DFT results

Task: estimate the DFT-HSE06 result for Li<sub>2</sub>MnNpCl<sub>8</sub> (lithium manganese neptunium chloride) [P2/m, #10].
Answer: maximum absolute local magnetic moment on Mn (atomic-sphere integration) 4.45 μB and maximum absolute local magnetic moment on Np (atomic-sphere integration) 2.85 μB

Task: estimate the DFT-HSE06 result for K4CuV5O15Cl [P4].
Answer: maximum absolute local magnetic moment on Cu (atomic-sphere integration) 0.78 μB

Task: estimate the DFT-HSE06 result for NiReF<sub>6</sub> (nickel rhenium fluoride) [R-3, #148].
Answer: maximum absolute local magnetic moment on Ni (atomic-sphere integration) 1.76 μB and maximum absolute local magnetic moment on Re (atomic-sphere integration) 1.51 μB

Q: What does DFT-HSE06 give for In<sub>2</sub>VCl<sub>5</sub> (indium vanadium chloride) [Imm2, #44]?
A: The maximum absolute local magnetic moment on V (atomic-sphere integration) is 1.66 μB.

Task: estimate the DFT-HSE06 result for CsCuNiCl<sub>6</sub> (cesium copper nickel chloride) [C2, #5].
Answer: maximum absolute local magnetic moment on Ni (atomic-sphere integration) 1.67 μB and maximum absolute local magnetic moment on Cu (atomic-sphere integration) 0.13 μB

Task: estimate the DFT-HSE06 result for Al<sub>8</sub>Ta<sub>6</sub>O<sub>27</sub>F [P1, #1].
Answer: maximum absolute local magnetic moment on O (atomic-sphere integration) 0.67 μB

Task: estimate the DFT-HSE06 result for Sr<sub>2</sub>CrSbO<sub>6</sub> [P2<sub>1</sub>/c, #14].
Answer: maximum absolute local magnetic moment on Cr (atomic-sphere integration) 2.46 μB
Experiment gives Sr2CrSbO6 (P-1) an ordered moment of 2.368 μB (for Cr, 2 K, neutron powder diffraction).

Task: estimate the DFT-HSE06 result for MoCsBr6 [C2/c].
Answer: maximum absolute local magnetic moment on Mo (atomic-sphere integration) 0.81 μB

Q: What does DFT-HSE06 give for MnFe<sub>3</sub>Sn<sub>2</sub>(PO<sub>4</sub>)<sub>6</sub> [R3, #146]?
A: The maximum absolute local magnetic moment on Mn (atomic-sphere integration) is 4.14 μB, the maximum absolute local magnetic moment on Fe (atomic-sphere integration) is 3.99 μB and the maximum absolute local magnetic moment on O (atomic-sphere integration) is 0.10 μB.

Q: What does DFT-HSE06 give for InVO(PO<sub>4</sub>) [P-1, #2]?
A: The maximum absolute local magnetic moment on V (atomic-sphere integration) is 1.53 μB.

Task: estimate the DFT-HSE06 result for CrICl<sub>2</sub> [C2/m, #12].
Answer: maximum absolute local magnetic moment on Cr (atomic-sphere integration) 2.84 μB

Task: estimate the DFT-HSE06 result for TiRhSr2O6 [C2/m].
Answer: maximum absolute local magnetic moment on Rh (atomic-sphere integration) 0.56 μB